crystal & space group & case & functional & remark & result & observed \\
\hline
wurtzite CSi & - & starting from the wurtzite structure & LAK & doubtful: it includes the strain energy of another functional's geometry & energy relative to the R3m structure 4.51 meV/atom & - \\
Au3CsO2 & P-3m1 & biaxially strained by -1.5% in the (10-10) plane & vdW-DF-cx & doubtful: it relaxed to a cell whose proportions differ from the given one's by over 8% & hole mass (harmonic mean over directions) 0.433 m_e; energy relative to the unstrained cell 1.357 meV/atom; mean in-plane stress, positive in tension -0.658 GPa & - \\
Ag2Al3Co & P3m1 & ferromagnetic order & BLYP & doubtful: it includes the strain energy of another functional's geometry & energy of formation 0.07 eV per atom & - \\
ordered Ga0.75Al0.25As & Pmm2 & +3% [100] uniaxial strain & PBEsol & - & longest distance from As to its first shell of neighbours 2.480 Å; mean transverse strain -0.723 % & - \\
KSbSeTe & - & 2D sheet & PBEsol & - & electron affinity 4.50 eV & - \\
rock-salt BiLa & - & - & r²SCAN+D4 & - & density of states within about 0.2 eV of the Fermi level 0.088 states/eV per atom; shear modulus (Hill average) 30.11 GPa; Young's modulus (Hill average) 75.64 GPa; elastic constant C11 126.2 GPa; elastic constant C12 14.40 GPa; elastic constant C44 19.37 GPa & - \\
In4S2SeTe & - & 2D sheet & r2SCAN & doubtful & electron affinity 4.34 eV & - \\
FeB-type SiTi & Pnma & - & vdW-DF-cx & - & volume 14.7 Å³ per atom & - \\
B2 AuZn & Pm-3m & at 5 GPa & PET-MAD-S 1.6 (machine-learned potential) & - & volume 15.0 Å³ per atom & AuZn (Pm-3m) at ambient pressure: volume = 15.58 Å³/atom (diffraction) \\
Hf2S5TeZr & P3m1 & biaxially strained by +0.8% in the (0001) plane & LDA & - & density of states within about 0.2 eV of the Fermi level 0.153 states/eV per atom & - \\
HfVSi2 & Pmmm & - & PBE & - & volume 15.3 Å³ per atom & - \\
Sr3Ge2As4 & P21/c & +2% biaxial strain in the (001) plane, other dimensions held & PET-MAD-S 1.6 (machine-learned potential) & - & energy relative to the unstrained cell 6.493 meV/atom; mean in-plane stress, positive in tension 1.819 GPa & - \\
Ga4PAs3 & Amm2 & - & HSE06@PBE & - & calculated band gap 1.20 eV & Ga4PAs3 (alloy, F-43m): band gap = 1.72 eV (film, photoluminescence) \\
CGe3Si2Sn2 & Pm & - & PBE+D3 & - & volume 22.0 Å³ per atom & - \\
rock-salt LaTe & - & - & r2SCAN & - & volume 34.2 Å³ per atom & volume = 33.32 Å³/atom (diffraction) \\
In3Al3N4P2 & P3m1 & at 9 GPa & r2SCAN & - & lattice constant a 3.437 Å; lattice constant c 17.55 Å; density 5.026 g/cm³; mean distance to the nearest neighbour 2.069 Å; shortest distance from P to its first shell of neighbours 2.222 Å; longest distance from P to its first shell of neighbours 2.384 Å & - \\
HfO8Sn3 & P-42m & under 2 GPa pressure & r2SCAN & - & change in volume -1.139 % & - \\
BiKO6TaY & P4mm & - & LDA & - & mean electron mass 0.43 electron masses & - \\
BiLiO3 & R-3 & - & PBE & - & mean electron mass 0.36 electron masses & - \\
GeSi7 & P-43m & -2.25% biaxial strain in the (001) plane & PBE & - & lowest optical phonon at the zone centre (negative if imaginary) 113.1 cm⁻¹ & - \\
Na2S & P6_3/mmc & under 4 GPa pressure & r2SCAN & - & calculated smallest direct gap 2.735 eV & - \\
HfN4TiZr2 & P2/m & biaxially strained by +1.2% in the (001) plane & r2SCAN & - & calculated band gap 0.00 eV & - \\
ilmenite-type LiNbO3 & R-3 & biaxially strained by +1.2% in the (0001) plane & PET-OMat-S (machine-learned potential) & - & lowest optical phonon at the zone centre (negative if imaginary) 151.0 cm⁻¹ & - \\
rock-salt IRb & - & under 1 GPa pressure & PBEsol & - & shear modulus (Hill average) 5.99 GPa; Young's modulus (Hill average) 15.98 GPa; enthalpy relative to the P63/mmc structure -19.69 meV/atom & IRb (NaCl structure, Fm-3m) at ambient pressure: Young's modulus = 13.04 GPa (polycrystal, 298 K, Voigt-Reuss-Hill average of single-crystal constants, from single-crystal elastic constants); IRb (rock salt, Fm-3m) at ambient pressure: shear modulus = 4.99 GPa (295 K, Hill average of measured single-crystal constants, ultrasonic pulse) \\